{"compound": "ilmenite-type MnGeO3", "method": "HSE06", "mean atomic volume [Å^3/atom]": 10, "measured": "MnGeO3 (Pbca): volume 12.07 Å³/atom (diffraction)"}
{"compound": "Cd2Ge2AsP3", "space_group": "C2, #5", "method": "LDA", "mean atomic volume [Å^3/atom]": 22}
{"compound": "CsRbNa2Ti2O6", "space_group": "Amm2", "method": "MACE-MPA-0 (machine-learned potential)", "mean atomic volume [Å^3/atom]": 16}
{"compound": "Be3Hg2S3Te2", "space_group": "R3m, #160", "method": "r2SCAN+D3(BJ)-ATM", "mean atomic volume [Å^3/atom]": 22}
{"compound": "B6P", "space_group": "R-3m, #166", "method": "r²SCAN", "mean atomic volume [Å^3/atom]": 9}
{"compound": "RhGaF6", "space_group": "R-3, #148", "method": "r2SCAN+SOC", "mean atomic volume [Å^3/atom]": 12}
{"compound": "Al2Cu2NiRhZr2", "space_group": "P-4m2, #115", "method": "LDA", "mean atomic volume [Å^3/atom]": 14}
{"compound": "AlZnMgCa", "space_group": "F-43m, #216", "system": "external pressure of 6 GPa", "method": "r²SCAN", "mean atomic volume [Å^3/atom]": 19}
{"compound": "Sn8CoFe3", "space_group": "P422, #89", "method": "BEEF-vdW", "remark": "not the ground state", "mean atomic volume [Å^3/atom]": 20}
{"compound": "FeNbHf", "space_group": "Imma, #74", "method": "PET-OMat-S (machine-learned potential)", "mean atomic volume [Å^3/atom]": 17}
{"compound": "TiGe", "space_group": "Cmcm", "method": "r2SCAN+SOC", "mean atomic volume [Å^3/atom]": 16}
{"compound": "PbSi9", "space_group": "Imm2, #44", "method": "PET-OMAD-S (machine-learned potential)", "mean atomic volume [Å^3/atom]": 22}
{"compound": "W", "space_group": "P6/mmm, #191", "method": "HSE06", "mean atomic volume [Å^3/atom]": 16, "measured": "W (Im-3m): volume 15.85 Å³/atom (298 K, diffraction)"}
{"compound": "AlYO3", "space_group": "P3m1, #156", "system": "-3% equibiaxial strain in (0001)", "method": "GGA-PBEsol", "mean atomic volume [Å^3/atom]": 12, "measured": "unstrained AlYO3 (P63/mmc): volume 12.34 Å³/atom (diffraction)"}
{"compound": "BiNaS2", "space_group": "R-3m, #166", "method": "GGA-PBEsol", "mean atomic volume [Å^3/atom]": 23}
{"compound": "PbCd6Te7", "space_group": "R3m, #160", "method": "GGA-PBEsol", "mean atomic volume [Å^3/atom]": 36}